compound; space group; case; functional; remark; result; expt.
stannite-type Cu2HgGeS4; -; As replacing Hg (AsHg), 1 in every 4 substituted; HISS; -; theoretical HOMO-LUMO energy gap ΔEHL 0.000 eV; -
Sc2MnRh3; P-3m1; -; r2SCAN; -; "electronic density of states near the Fermi level (within about 0.2 eV) 0.264 states/eV per atom; DOS spin polarization near EF 4.70 %; shear modulus (VRH average) 71.84 GPa; E_Hill 187.0 GPa; elastic tensor component C11 252.7 GPa; elastic tensor component C12 111.7 GPa"; -
RuAl2; Fddd; Cu substituting for Ru, 1 in 8; PBEsol; -; substitution energy E_sub 2.70 eV; -
Pb5S3Se2; Fmmm; -; r2SCAN; -; "a-axis length 6.058 Å; lattice parameter b 6.077 Å; c lattice constant 30.24 Å"; -
FeCo2B (010); Pnma; 9.8 Å slab; HSE06; doubtful: it includes the strain energy of another functional's geometry; surface energy per unit area 2.29 J/m²; -
Hf5MoSi4; P4/m; -; LDA; doubtful: it includes the strain energy of another functional's geometry; heat of formation -0.83 eV per atom; -
Ag2ClF2 (001); Fddd; 9.5 Å slab; r2SCAN+D3(BJ)-ATM; -; electronic density of states near the Fermi level (within about 0.2 eV) 0.609 states/eV per atom; -
Sr5Ga2 (001); C2/c; 4.0 Å slab; r2SCAN+SOC; -; work function φ 2.52 eV; -
HfCuGe2; P4/nmm; (101) surface, 10.4 Å film; LDA; -; work function φ 5.04 eV; -
Zr4N (110); Cmce; 8.4 Å slab; MS-B86bl; doubtful: it includes the strain energy of another functional's geometry; surface energy per unit area 2.20 J/m²; -
sodium manganese silicate (Na2MnSiO4); Pc; Sr replacing Na (SrNa) (site 1 of 2), 1 in every 8 substituted; r2SCAN; -; substitution energy E_sub 0.22 eV; -
strontium orthovanadate (Sr3V2O8); C2; -; PBEsol; -; heat of formation -2.93 eV per atom; -
Ir3Rh; -; slab cut parallel to the (111) plane, approx. thickness 9 Å, Fe instead of the outermost Rh; PBEsol; doubtful; electronic density of states near the Fermi level (within about 0.2 eV) 1.195 states/eV per atom; -
delafossite PdCoO2 (11-20); R-3m; 7.0 Å slab; PBEsol; -; work function φ 4.61 eV; PdCoO2 (R-3m): work function = 7.8 eV (single crystal, (0001) face, scanning tunnelling microscopy)
Pt3PdS8; R-3m; two-dimensional structure, 1L; HSE06+BSE; -; "electron–hole binding energy of the lowest direct excitonic state 0.631 eV; spectral position of the lowest-energy bright exciton 1.657 eV"; -
Ru7B3; P63mc; N replacing B (NB), 1 in every 12 substituted; r2SCAN; -; substitution energy E_sub 2.28 eV; -
RhAuCu2; P4/mmm; -; SG4; -; electronic density of states near the Fermi level (within about 0.4 eV) 0.961 states/eV per atom; -
Ti3Sn; Pm-3m; Rh replacing Ti (RhTi), 1 in every 24 substituted; BEEF-vdW; doubtful: it includes the strain energy of another functional's geometry; substitution energy E_sub -0.40 eV; -
Ru3IrCu2Al6; P4/mmm; neutral Ru vacancy (14-fold site), 48-atom cell, from the pure elements; BEEF-vdW; doubtful: it includes the strain energy of another functional's geometry; formation enthalpy 1.51 eV; -
CaPt2Ga2 (100); I4/mmm; 4.1 Å slab; r2SCAN; -; work function φ 3.70 eV; -
Ni5Ga4Al (110); P4/mmm; 4.1 Å slab; HSE06; doubtful: it includes the strain energy of another functional's geometry; surface energy per unit area 1.39 J/m²; -
Hf2TlC MAX phase; -; S replacing C (SC), x_S = 12.5%; LDA; -; electronic density of states near the Fermi level (within about 0.4 eV) 0.302 states/eV per atom; -
Fe3PtAl4; P4/mmm; -; BEEF-vdW; -; "electronic density of states near the Fermi level (within about 0.4 eV) 0.788 states/eV per atom; DOS spin polarization near EF -37.49 %; largest atomic spin magnetic moment 0.529 Bohr magnetons"; -
CdSiN2 (010); Pna21; 6.7 Å slab; LDA; -; EA 4.46 eV; -